Simulation summary

At the isotropic Eliashberg theory in PBEsol level, Ac2Cu2I (space group P-6m2, hexagonal) shows an isotropic Eliashberg T_c of 0.1 K. At the isotropic Eliashberg theory in PBEsol level, BiThTe (space group P4/nmm, tetragonal) shows an isotropic Eliashberg T_c of 0.0 K. According to isotropic Eliashberg theory in PBEsol, rock salt YO has an isotropic Eliashberg T_c of 13.4 K. According to isotropic Eliashberg theory in PBEsol, SrMgRhH6 (space group F-43m) has an isotropic Eliashberg T_c of 42.0 K. At the isotropic Eliashberg theory in PBEsol level, LiHg5 (space group P-62m) shows an isotropic Eliashberg T_c of 2.5 K. At the isotropic Eliashberg theory in PBEsol level, rock salt ScS (space group Fm-3m, cubic) shows an isotropic Eliashberg T_c of 6.0 K. Measurements on ScS (Fm-3m) find a superconducting temperature of 4.8 K (by specific heat, on a polycrystal). At the isotropic Eliashberg theory in r²SCAN level, LuIr2Si2 (space group P4/nmm) shows an isotropic Eliashberg T_c of 2.8 K. According to isotropic Eliashberg theory in PBEsol, LiPd2H (space group I4/mmm, tetragonal) has an isotropic Eliashberg T_c of 0.0 K. According to isotropic Eliashberg theory in PBEsol, TaAu2 (space group Immm, orthorhombic) has an isotropic Eliashberg T_c of 0.0 K. According to isotropic Eliashberg theory in PBEsol, LiTi2S4 (space group C2/m) has an isotropic Eliashberg T_c of 0.3 K. At the isotropic Eliashberg theory in PBEsol level, InBi (space group P4/nmm, tetragonal) shows an isotropic Eliashberg T_c of 0.0 K. At the isotropic Eliashberg theory in PBEsol level, CuAu5 (space group P-62m, hexagonal) shows an isotropic Eliashberg T_c of 0.0 K.